We ran DFT (r2SCAN) on NaVPO5 (#15) (FM spin arrangement) and found that its lattice parameter along the a axis is 6.524 Å, its lattice parameter b is 8.467 Å, its unit-cell edge length c is 6.890 Å, its theoretical density is 3.542 g/cm3, its ⟨d_NN⟩ is 1.695 Å and its lattice parameter β (conventional cell) is 114.3 degrees.
When AuHgPb8 (C222) (-1.5% biaxial strain in the (010) plane) is calculated with DFT (PBE), the lattice parameter along the a axis is 7.136 Å, the lattice parameter b is 12.59 Å, the unit-cell edge length c is 6.859 Å, the theoretical density is 11.08 g/cm3, the ⟨d_NN⟩ is 3.013 Å and the shortest Hg–neighbor distance in the first coordination shell is 3.087 Å.
When CoNi2Si6 (#164) (-0.5% biaxial strain parallel to (0001)) is calculated with DFT (PBE), the lattice parameter along the a axis is 3.801 Å, the unit-cell edge length c is 9.359 Å, the theoretical density is 4.890 g/cm3, the ⟨d_NN⟩ is 2.309 Å, the shortest Si–neighbor distance in the first coordination shell is 2.287 Å and the longest Si–X distance (X = first-shell neighbor) is 2.686 Å.
We ran DFT (PBEsol) on Fe3NiB4 (Pmn21) and found that its lattice parameter along the a axis is 2.945 Å, its lattice parameter b is 10.61 Å, its unit-cell edge length c is 3.949 Å, its theoretical density is 7.253 g/cm3, its ⟨d_NN⟩ is 1.947 Å and its shortest B–neighbor distance in the first coordination shell is 1.786 Å.
When Mn2ZnAl (#123) is calculated with DFT (PBEsol), the lattice parameter along the a axis is 2.709 Å, the unit-cell edge length c is 6.945 Å, the theoretical density is 6.589 g/cm3 and the ⟨d_NN⟩ is 2.584 Å.
When CdZnP2S6 (#5) (+2% biaxial strain parallel to (001)) is calculated with PBE+D3(BJ), the lattice parameter along the a axis is 6.179 Å, the lattice parameter b is 10.70 Å, the unit-cell edge length c is 6.688 Å, the theoretical density is 3.405 g/cm3, the ⟨d_NN⟩ is 2.166 Å and the shortest Zn–neighbor distance in the first coordination shell is 2.577 Å.
We ran DFT (r2SCAN) on CoPdSi4 (#166) (-2% uniaxial strain parallel to [0001]) and found that its lattice parameter along the a axis is 3.872 Å, its unit-cell edge length c is 38.82 Å, its theoretical density is 5.490 g/cm3, its ⟨d_NN⟩ is 2.317 Å, its shortest Co–neighbor distance in the first coordination shell is 2.211 Å and its longest Co–X distance (X = first-shell neighbor) is 2.360 Å.
When RuPdSi4 (#166) is calculated with DFT (PBE), the lattice parameter along the a axis is 3.893 Å, the unit-cell edge length c is 42.99 Å, the theoretical density is 5.647 g/cm3, the ⟨d_NN⟩ is 2.452 Å, the shortest Si–neighbor distance in the first coordination shell is 2.402 Å and the longest Si–X distance (X = first-shell neighbor) is 2.688 Å.
When TbCo4Ni3O12 (#204) is calculated with PBE+U, the lattice parameter along the a axis is 7.268 Å.
We ran DFT (PBE) on GeSi13 (#160) (-1% uniaxial strain parallel to [1-100]) and found that its lattice parameter along the a axis is 3.854 Å, its unit-cell edge length c is 66.60 Å, its theoretical density is 2.530 g/cm3, its ⟨d_NN⟩ is 2.363 Å, its shortest Ge–neighbor distance in the first coordination shell is 2.382 Å and its longest Ge–X distance (X = first-shell neighbor) is 2.422 Å.
When Gd2Zn2O5 (#15) is calculated with PBE+U, the lattice parameter along the a axis is 9.000 Å, the lattice parameter b is 7.426 Å, the unit-cell edge length c is 7.633 Å and the lattice parameter β (conventional cell) is 100.6 degrees.
When TaNbO5 (#10) (-0.75% biaxial strain parallel to (001)) is calculated with DFT (PBEsol), the lattice parameter along the a axis is 6.742 Å, the lattice parameter b is 3.826 Å, the unit-cell edge length c is 7.693 Å, the theoretical density is 6.132 g/cm3, the ⟨d_NN⟩ is 1.916 Å and the shortest O–neighbor distance in the first coordination shell is 1.860 Å.
We ran DFT (PBE) on a sheet of VSnS2Se2 (+0.75% uniaxial strain in its plane, at right angles to a shortest lattice vector) and found that its lattice parameter along the a axis is 3.466 Å, its lattice parameter b is 6.561 Å, its ⟨d_NN⟩ is 2.485 Å, its height difference Δz between the highest and lowest atoms is 3.248 Å, its shortest S–neighbor distance in the first coordination shell is 2.407 Å and its longest S–X distance (X = first-shell neighbor) is 2.632 Å.
When TiTaC2 (R-3m) is calculated with DFT (PBEsol), the lattice parameter along the a axis is 3.097 Å, the unit-cell edge length c is 15.11 Å, the theoretical density is 10.03 g/cm3, the ⟨d_NN⟩ is 2.181 Å, the shortest Ti–neighbor distance in the first coordination shell is 2.174 Å and the longest Ti–X distance (X = first-shell neighbor) is 2.174 Å.
When LuAuSn (F-43m) (at 3 GPa) is calculated with DFT (PBE), the lattice parameter along the a axis is 6.586 Å, the theoretical density is 11.41 g/cm3, the ⟨d_NN⟩ is 2.852 Å, the shortest Au–neighbor distance in the first coordination shell is 2.852 Å, the longest Au–X distance (X = first-shell neighbor) is 2.852 Å and the dilatation ΔV/V is -3.212 %. In the lab, LuAuSn (F-43m) at ambient pressure shows a = 6.565 Å (X-ray diffraction).
We ran DFT (PBE) on beta-germanium nitride (#176) (-0.5% biaxial strain parallel to (0001)) and found that its lattice parameter along the a axis is 8.116 Å, its unit-cell edge length c is 3.131 Å, its theoretical density is 5.093 g/cm3, its ⟨d_NN⟩ is 1.856 Å, its shortest Ge–neighbor distance in the first coordination shell is 1.852 Å and its longest Ge–X distance (X = first-shell neighbor) is 1.865 Å. Experiment gives unstrained Ge3N4 (rhombohedral, R-3) a density of 5.25 g/cm³ (pycnometry). Experiment gives unstrained Ge3N4 (β, P63/m) a = 8.028, c = 3.077 Å.